When wurtzite AlAs ([0001] axis strained uniaxially by -1%) is calculated with PBEsol, the minimum optical phonon frequency ω_min at the Γ point (imaginary modes negative) is 65.40 cm^-1, the ⟨ε_∞⟩ is 9.502 and the zero-frequency electronic refractive index (directional average) is 3.083. As measured, unstrained AlAs (F-43m) has an electronic permittivity of 8.16. As measured, unstrained AlAs (zincblende, F-43m) has a refractive index of 3.178 (298 K, at band-gap photon energy).
We ran r2SCAN+D3(BJ) on C3H20N4O10 (Fmm2, no. 42) (at 1 GPa) and found that its minimum optical phonon frequency ω_min at the Γ point (imaginary modes negative) is 69.85 cm^-1.
We ran rVV10 on C10H18Br2N4S2Sn (P-1, no. 2) and found that its minimum optical phonon frequency ω_min at the Γ point (imaginary modes negative) is 34.77 cm^-1.
When Cd6SSeTe4 (Cm) is calculated with MACE-MPA-0 (machine-learned potential), the minimum optical phonon frequency ω_min at the Γ point (imaginary modes negative) is 21.64 cm^-1.
When Mg4PdCu3 (P4/mmm) is calculated with PBEsol, the minimum optical phonon frequency ω_min at the Γ point (imaginary modes negative) is 45.69 cm^-1.
When vanadium aluminum carbide (V2AlC) (R3m, no. 160) is calculated with PET-OMat-S (machine-learned potential), the minimum optical phonon frequency ω_min at the Γ point (imaginary modes negative) is 192.3 cm^-1.
When NaCu2AsSe4 (P-42m) is calculated with PET-OMAD-S (machine-learned potential), the minimum optical phonon frequency ω_min at the Γ point (imaginary modes negative) is -128.4 cm^-1.
We ran rVV10 on hafnium manganese selenide (HfMnSe4) (C2/m, no. 12) and found that its minimum optical phonon frequency ω_min at the Γ point (imaginary modes negative) is 54.80 cm^-1.
We ran PET-OMat-S (machine-learned potential) on Sc2PdAu intermetallic (P4/mmm, no. 123) and found that its minimum optical phonon frequency ω_min at the Γ point (imaginary modes negative) is 26.79 cm^-1.
We ran SevenNet-0 (machine-learned potential) on AuInTeSe (P4mm, no. 99) and found that its minimum optical phonon frequency ω_min at the Γ point (imaginary modes negative) is -73.66 cm^-1.
When C5H8F4N2O (C2/c, no. 15) (at 0.5 GPa) is calculated with r2SCAN+D3(BJ), the minimum optical phonon frequency ω_min at the Γ point (imaginary modes negative) is 24.37 cm^-1.
When TlRbLa2O4 (P-6m2) is calculated with MACE-MPA-0 (machine-learned potential), the minimum optical phonon frequency ω_min at the Γ point (imaginary modes negative) is 19.51 cm^-1.
We ran GFN1-xTB (tight binding) on SiGe3 (P-4m2) and found that its minimum optical phonon frequency ω_min at the Γ point (imaginary modes negative) is 70.91 cm^-1.
We ran PBEsol on LaRh2Ga2 (P4/nmm) and found that its minimum optical phonon frequency ω_min at the Γ point (imaginary modes negative) is 45.49 cm^-1.
When strontium lutetium ruthenium oxide (Sr2LuRuO6) (P4/mmm, no. 123) is calculated with SevenNet-0 (machine-learned potential) (remark: not the ground state), the minimum optical phonon frequency ω_min at the Γ point (imaginary modes negative) is -177.3 cm^-1.
We ran AM05 on Ag5Sn intermetallic (R32, no. 155) and found that its minimum optical phonon frequency ω_min at the Γ point (imaginary modes negative) is 72.20 cm^-1.
When cesium barium fluoride (Cs2BaF4) (I4/mmm, no. 139) is calculated with PBEsol, the minimum optical phonon frequency ω_min at the Γ point (imaginary modes negative) is -64.65 cm^-1.
We ran MACE-MPA-0 (machine-learned potential) on magnesium aluminum bismuth oxide (Mg2AlBiO6) (R3, no. 146) and found that its minimum optical phonon frequency ω_min at the Γ point (imaginary modes negative) is 180.8 cm^-1.
We ran PET-MAD-S 1.6 (machine-learned potential) on vanadium gallium silicide (V4GaSi) (P4/mmm, no. 123) and found that its minimum optical phonon frequency ω_min at the Γ point (imaginary modes negative) is 147.3 cm^-1.
We ran PBEsol on Li2Ba7Sn2P12O40 (P-1) and found that its minimum optical phonon frequency ω_min at the Γ point (imaginary modes negative) is 34.79 cm^-1, its ⟨ε_∞⟩ is 3.002 and its zero-frequency electronic refractive index (directional average) is 1.733.
We ran PBEsol on LaPbO2Br (I4mm, no. 107) and found that its minimum optical phonon frequency ω_min at the Γ point (imaginary modes negative) is 66.56 cm^-1.
When BaRu2SbP (I4mm, no. 107) is calculated with HSE06, the minimum optical phonon frequency ω_min at the Γ point (imaginary modes negative) is 80.57 cm^-1.
When MgSnTe2 (P4/nmm) is calculated with PET-OMAD-S (machine-learned potential), the minimum optical phonon frequency ω_min at the Γ point (imaginary modes negative) is 19.83 cm^-1.
We ran r2SCAN on calcium cobalt osmium oxide (Ca2CoOsO6) (I4/m, no. 87) and found that its minimum optical phonon frequency ω_min at the Γ point (imaginary modes negative) is -105.9 cm^-1.